[SG4] tetragonal TiW₅Sb₂ [P4̄m2]: cell volume per atom = 16.4 A^3/atom
[GGA-PBEsol] monoclinic InGa₃P₂Sb₂ [C2]: cell volume per atom = 25.2 A^3/atom
[optB88-vdW] orthorhombic Na₄Cu₂PSb [Amm2]: cell volume per atom = 22.0 A^3/atom
[MACE-MPA-0 (machine-learned potential)] orthorhombic Ga₂Sc₂BN₅ [Imm2]: cell volume per atom = 11.4 A^3/atom
[GGA-PBEsol] karelianite (V₂O₃), (112̄0) biaxial strain, ε = -1%: cell volume per atom = 9.3 A^3/atom [experimental value: unstrained V2O3 (R-3c): volume 9.86 Å³/atom (diffraction)]
[HSEsol] tetragonal VGeAs [I4mm]: cell volume per atom = 14.0 A^3/atom
[HSE06] orthorhombic Y₂ZnAl [Amm2]: cell volume per atom = 24.4 A^3/atom
[PET-OMat-S (machine-learned potential)] monoclinic MoSn₃S₆Se₂ [C2/m]: cell volume per atom = 25.2 A^3/atom